r²SCAN gives tetragonal LaVO₄ a volume of 15.2 Å^3/atom. Experimentally, LaVO4 (P21/c) has a volume of 13.91 Å³/atom (diffraction). GGA-PBEsol gives hexagonal WSi₂ (0001) in P6₂22 (11.0 Å thin film) a WF of 4.40 eV. When WSi2 (I4/mmm) is measured, the work function is 4.62 eV. AM05 gives Ti₃Co₃Si₂Ge in P6̄ a heat of formation of -0.82 eV/atom. PET-OMAD-S (machine-learned potential) predicts that a neutral Ba vacancy (VBa) in BaAg₂As₂ in I4/mmm (supercell size: 25 atoms, reference: pure elements) has an energy of formation of 3.49 eV. GGA-PBE gives MoRu (112̄0) in P6̄m2 (9.7 Å thin film) a mean distance to the closest neighbouring atom of 2.607 Å, a slab thickness d between the centres of the outermost atoms of 8.035 Å and a shortest interatomic contact of 2.556 Å. rSCAN predicts that YNi₃Rh₂ in P6/mmm (remark: doubtful: the cell and its end members may not have kept one structure) has an excess enthalpy over a mechanical mixture of P6/mmm YNi₅ and P6/mmm YRh₅ of 17.16 meV/atom. r²SCAN gives Ag₂In₃ in P3̄m1 a lattice constant a of 4.733 Å, a cell length c of 5.909 Å, a density ρ of 8.115 g/cm3, a mean distance to the closest neighbouring atom of 2.868 Å and a shortest interatomic contact of 2.861 Å. GGA-PBE predicts that a 2D sheet of Fe₂AsI has a N(E) within ~0.4 eV of EF of 0.738 states/eV per atom, a spin polarization ratio near the Fermi energy of -9.40 % and a max. atomic spin moment ms of 2.489 μB. GGA-PBEsol predicts that TiHfCN in P4/mmm (under +0.5% of biaxial strain in the (001) plane (on the ordered crystal's own axes)) has a N(E) within ~0.4 eV of EF of 0.292 states/eV per atom. HSE predicts that the (110) surface of AlSb in F-43m (8.7 Å film) has an ionization potential of 5.31 eV. Experiment gives it an ionisation energy of 5.22 eV ((110) face). GGA-PBEsol gives N substituting for O (next to 2 Ta) in Pb2ZrTaO6 in P4/mmm (16.7% N) a N(E) within ~0.4 eV of EF of 0.003 states/eV per atom. DFT-LDA predicts that an In atom occupying a Pb lattice site (InPb) (site 3 of 3) in Pb₅SnSe₆ in P2/m (substituted fraction x = 1/10) has a substitutional energy of 0.32 eV. PBE+D3(BJ) gives a 2D sheet of WSSe in P3̄m1 (4-layer slab) an ionization potential of 4.44 eV. GGA-PBEsol predicts that a neutral Rh vacancy in MoRh in R-3m (under -1% of biaxial strain in the (0001) plane ({111} on the underlying cubic axes), 32-atom cell) has a N(E) within ~0.4 eV of EF of 1.005 states/eV per atom. r²SCAN gives neutral interstitial Ga (Gaᵢ) in Pt₂Ga₃ in P3̄m1 (supercell of 30 atoms) a maximum host-atom displacement Δr_max of 0.324 Å. r2SCAN+rVV10 gives a neutral In vacancy (4-fold site) in In2GaS4 in P3m1 (28-atom cell, from the pure elements) (remark: doubtful: it includes the strain energy of another functional's geometry) an energy of formation of -1.23 eV. r²SCAN gives a 2D sheet of ScGe₂SbS₅ in P3m1 (layer number N = 1) (remark: doubtful) a theoretical band gap Eg of 0.97 eV. SevenNet-0 (machine-learned potential) gives Ta₂NbC₃ in P3̄m1 a C44 of 177.1 GPa. r²SCAN gives the (110) surface of zinc-blende GaP in F-43m (11.5 Å film) a conduction band minimum below the vacuum level of 4.16 eV. As measured, it has an electron affinity of 3.45 eV (single crystal, (110) face, cleaved surface, approximate preliminary value, photoemission). GGA-PBE predicts that r-TiAl₂ (001) (18.1 Å thin film) has an electronic DOS g(EF) of 0.386 states/eV per atom. r²SCAN gives CaCl₂ (111) in Fm3̄m (11.5 Å thin film) a theoretical band gap Eg of 5.68 eV. Measurements on bulk CaCl2 (Pnnm) find a band gap of 10.5 eV (single crystal, XPS and quantum yield). HSE gives MgCdZn2S4 in R3m a theoretical band gap Eg of 2.86 eV. GGA-PBEsol gives a neutral As antisite on the Ge site (AsGe) (site 1 of 2) in a sheet of GeAsSe (supercell of 24 atoms) (remark: doubtful: the moment doesn't fit the electron count, so bands are partly filled on this k-mesh) a total spin moment per cell of 0.501 μB and a max. atomic spin moment ms of 0.038 μB. GGA-PBE gives Rb₂HfI₂Cl₄ in I4/mmm a density ρ of 3.710 g/cm3, a mean distance to the closest neighbouring atom of 2.860 Å, a lattice constant a of 7.724 Å, a cell length c of 11.18 Å, a mean Cl NN distance of 2.445 Å and a mean I NN distance of 2.895 Å.